Calculated properties

According to PBE+D3(BJ), a two-dimensional structure of alpha-titanium(III) bromide (1 ML) has a net magnetization of 0.25 μ_B/atom.
At the DFT (LDA) level, ordered AlP0.4As0.6(100) (space group I-4m2, no. 119) (film 5.9 angstroms in thickness) shows an IP of 5.49 eV.
At the AM05 level, ordered Ge1.5Sn0.5SiN4 (space group Pm, no. 6) (remark: doubtful: it includes the strain energy of another functional's geometry) shows a formation energy of -0.30 eV per atom.
According to DFT (PBEsol), ordered Zn0.875Cd0.125S0.5Se0.375Te0.125 (space group Pm, no. 6) (remark: doubtful: it includes the strain energy of another functional's geometry) has an excess enthalpy over a mechanical mixture of Pm Cd8S4Se3Te and Pm Zn8S4Se3Te of 11.63 meV/atom.
At the DFT (PBE) level, Ag3Pt (space group Pm-3m, no. 221) shows a ΘD (elastic) of 215.0 K.
According to DFT (PBE), VW(010) (space group Cmmm, no. 65) (film 6.6 angstroms in thickness) has an E_vac − EF of 4.82 eV.
At the SevenNet-l3i5 (machine-learned potential) level, Ga3Nb3N8 (space group Pm) shows a mean atomic volume of 14.2 Å3/atom.
At the DFT (PBEsol) level, the N(C)^0 defect in Nb2CN (space group P3m1, no. 156) (36-atom supercell) shows a density of electronic states g(E) within roughly 0.4 eV on either side of the Fermi level of 0.599 states/eV per atom.
According to BLYP, beta-tritin tetranitride(0001) (film 6.9 angstroms in thickness) has an EA of 5.34 eV.
At the PBE0@PBE level, B2AlN3(100) (space group I-4m2, no. 119) (film 4.1 angstroms in thickness) shows a calculated VBM–CBM gap of 2.15 eV.
According to DFT (PBEsol), Sc2In3AlN6 (space group C2/m, no. 12) has a polycrystalline shear wave velocity of 4.177 km/s and a ΘD (elastic) of 613.1 K.
At the DFT (PBE) level, TaW2Mo2C5 (space group P3m1) (remark: doubtful: it includes the strain energy of another functional's geometry) shows a formation energy of -0.20 eV per atom.
According to MACE-MPA-0 (machine-learned potential), Co3PtPd8Ni4 (space group R3m) has a K0 of 179 GPa.
At the DFT (r2SCAN) level, the Si(Ge)^0 defect in GeSi2N4 (space group P21/m, no. 11) (pure-element reservoirs, 28-atom supercell) (remark: doubtful: it includes the strain energy of another functional's geometry) shows an energy of formation of -2.38 eV.
According to DFT (PBEsol), a two-dimensional structure of ScSbSe2Te has a lattice constant a of 3.984 Å, a nearest-neighbor distance averaged over all atoms of 2.790 Å, a height difference Δz between the highest and lowest atoms of 6.708 Å and a Te–neighbour distance averaged over the 3 closest atoms of 2.805 Å.
According to MACE-MPA-0+D3(BJ) (machine-learned potential), a neutral O vacancy (site 3 of 3) in Mg3ZnO4 (space group P4/mmm) (under +1.6% of biaxial strain in the (001) plane, 32-atom cell, from the pure elements) has an energy of formation of 6.15 eV.
At the PET-OMat-S (machine-learned potential) level, ZrTi2NbB8 (space group Cmmm, no. 65) shows a formation energy of -0.94 eV per atom.
At the DFT (PBEsol) level, a neutral Si vacancy (site 2 of 4) in Pt3PdSi4 (space group Pm) (32-atom cell) shows a density of electronic states g(E) within roughly 0.4 eV on either side of the Fermi level of 0.229 states/eV per atom.
According to rev-vdW-DF2, ordered Sn0.5Ge0.5 (space group P63mc, no. 186) has a calculated VBM–CBM gap of 0.00 eV.
According to DFT (PBEsol), InSn(010) (space group C2/m, no. 12) (film 11.5 angstroms in thickness) has a density of electronic states g(E) within roughly 0.2 eV on either side of the Fermi level of 0.414 states/eV per atom.
At the DFT (PBE) level, rock-salt caesium iodide(110) (film 16.7 angstroms in thickness) shows a surface energy per unit area of 0.14 J m⁻².
At the DFT (LDA) level, the Al(P)^0 defect (site 2 of 2) in Al6P2AsSb3 (space group Pmm2, no. 25) (pure-element reservoirs, 24-atom supercell) (remark: doubtful: it includes the strain energy of another functional's geometry) shows an energy of formation of 3.36 eV.
According to SevenNet-l3i5+D3(BJ) (machine-learned potential), the Hg(Ga) defect (next to 4 S) in AgGaSeS (space group P-4, no. 81) (1/8 substitution) has a ΔE_sub of 1.94 eV.
According to PET-OMAD-S (machine-learned potential), BC8 germanium has a mean atomic volume of 20.9 Å3/atom. In the lab, Ge (Fd-3m) shows a volume of 22.64 Å³/atom (298 K, diffraction).
According to SevenNet-0 (machine-learned potential), HfTaRu2O8 (space group C2/m, no. 12) has a mean atomic volume of 11.7 Å3/atom.
At the PBEsol+D3 level, a neutral Li interstitial in LiInO2 (space group P4/nmm) (under +1.5% of biaxial strain in the (001) plane (on the ordered crystal's own axes), 32-atom cell, from the pure elements) (remark: doubtful: it includes the strain energy of another functional's geometry) shows an energy of formation of -1.47 eV.
At the PET-MAD-S 1.6 (machine-learned potential) level, ordered GeS0.5Te0.125Se0.375 (space group Cm, no. 8) (remark: doubtful: it includes the strain energy of another functional's geometry) shows an excess enthalpy over a mechanical mixture of Pmn21 Ge2SSe and Pmn21 Ge2STe of 5.234 meV/atom.
At the DFT (PBEsol) level, B2 YIn shows a VRH Poisson's ratio of 0.336.
At the DFT (LDA) level, a neutral O interstitial in Sr4PtAu3As4 (space group P63/mmc) (24-atom cell) shows a density of electronic states g(E) within roughly 0.4 eV on either side of the Fermi level of 0.177 states/eV per atom.
At the vdW-DF-C09 level, the (001) surface of RuCo4 (space group C2/m) (5.3 Å film) (remark: doubtful: it includes the strain energy of another functional's geometry) shows a surface energy per unit area of 3.55 J m⁻².
According to DFT (PBEsol), ordered Mg0.5Zn0.5O(11-20) (space group P3m1, no. 156) (film 6.5 angstroms in thickness) has a calculated VBM–CBM gap of 2.25 eV. When Mg0.5Zn0.5O (alloy) is measured, the band gap is 4.5 eV (film).
According to r²SCAN+rVV10, Nb2Mo3(100) (space group C2/m, no. 12) (film 19.4 angstroms in thickness) has a density of electronic states g(E) within roughly 0.2 eV on either side of the Fermi level of 0.608 states/eV per atom.